First-principles data

crystal; symmetry; case; theory; remark; result; experiment
EuSe2; Immm, No. 71; -; OFR2; -; net moment 2.0 μB per atom; EuSe2 (tetragonal, I4/mcm): saturation moment per atom 2.333 μB (single crystal, in a saturating field, 2 K, isothermal magnetisation)
Si2H2Cl4; P2_1/c, No. 14; -; r2SCAN+D3(BJ); -; mean distance from the Si site to its first shell of neighbours 1.473 Å; -
Nb5Si3; I4/mcm, No. 140; +3% uniaxial strain along [100]; r2SCAN; -; theoretical band gap 0.0 eV; unstrained Nb5Si3 (I4/mcm): band gap 0 eV (metallic, no gap)
PbLi8; I4/mmm, No. 139; -; PBEsol; -; "density of states within about 0.2 eV of the Fermi level 0.397 states/eV per atom; elastic constant C11 40.10 GPa; elastic constant C12 0.61 GPa; elastic constant C13 10.38 GPa; elastic constant C33 41.26 GPa; elastic constant C44 12.23 GPa"; -
MoPd3; P63/mmc; -; r2SCAN; -; density of states within about 0.2 eV of the Fermi level 0.844 states/eV per atom; -
Al3In3P2As4; P3m1, No. 156; -; r2SCAN; -; energy of formation -0.5 eV per atom; -
VNbLi2S4; P-6m2, No. 187; -; TM; doubtful: the cell isn't fully relaxed; mean electron mass 0.91 electron masses; -
Li6AsSb; P-6m2; -; BEEF-vdW; -; volume 18 Å³ per atom; -